Computed values

| Formula | Symmetry | Case | measured | Functional | Remark | Result |
|---|---|---|---|---|---|---|
| hexagonal iron monosilicide | #191 | - | - | r2SCAN | - | volume 12.9 Å³/atom |
| (211)-oriented monoclinic strontium magnesium tantalate surface | #14 | - | - | r2SCAN | - | surface energy σ 1.32 J m-2 |
| BaSrO2 | R-3m | - | - | r2SCAN | - | volume 19.2 Å³/atom |
| orthorhombic mercury(II) hydroxide fluoride | #19 | - | volume = 12.59 Å³/atom (diffraction) | r2SCAN+rVV10 | - | volume 12.4 Å³/atom |
| (10-1)-oriented monoclinic CaAc<sub>2</sub>ZrTe<sub>6</sub> surface | #14 | - | - | r2SCAN+rVV10 | - | surface energy σ 0.63 J m-2 |
| Ac2O2S | P-3m1 | - | - | r2SCAN | - | incompressibility 94 GPa |
| LiAg24Ca7F48 | Cm | - | - | HSE06 | - | calculated E<sub>g</sub> (direct) 0.44 eV |
| KNa2PO4 | I-42m | - | - | r2SCAN | - | E<sub>f</sub> -2.38 eV/atom |
| NaRh3Ga2 | P-3m1 | - | - | r2SCAN | - | volume 14.0 Å³/atom |
| orthorhombic In<sub>4</sub>Ga<sub>2</sub>SbAs<sub>5</sub> | #25 | - | - | r2SCAN | - | incompressibility 58 GPa |
| orthorhombic CdSiN<sub>2</sub> | #33 | C dopant on a N site | - | the study of a defect (r2SCAN, against HSE06's band edges) | - | mid-gap defect formation energy in the most favourable chemical-potential limit 3.64 eV |
| orthorhombic LiSr<sub>3</sub>PaN<sub>4</sub> | #52 | - | - | r2SCAN | - | ρ<sub>calc</sub> 5.45 g/cc; energy above the lowest-energy combination of other phases 215 meV per atom; cohesive energy per atom 4.58 eV/atom |
| tetragonal Ag<sub>2</sub>BeSiTe<sub>4</sub> | #82 | - | - | r2SCAN | - | ρ<sub>calc</sub> 5.64 g/cc; energy above the lowest-energy combination of other phases -1 meV per atom; cohesive energy per atom 3.11 eV/atom |
| monoclinic V<sub>9</sub>S<sub>16</sub> | #6 | - | - | r2SCAN | the magnetic order is undecided | maximum on-site magnetic moment 1.63 μB; magnetization 0.00 T; energy change from FM to the most stable non-FM ordering -5 meV per magnetic atom |
| tetragonal BiAuCl<sub>4</sub> | #91 | - | - | r2SCAN | - | E<sub>f</sub> -0.81 eV/atom |
| trigonal ScIn<sub>2</sub>TaO<sub>6</sub> | #149 | neutral In-site vacancy, In-rich | - | r2SCAN | - | formation energy 5.64 eV |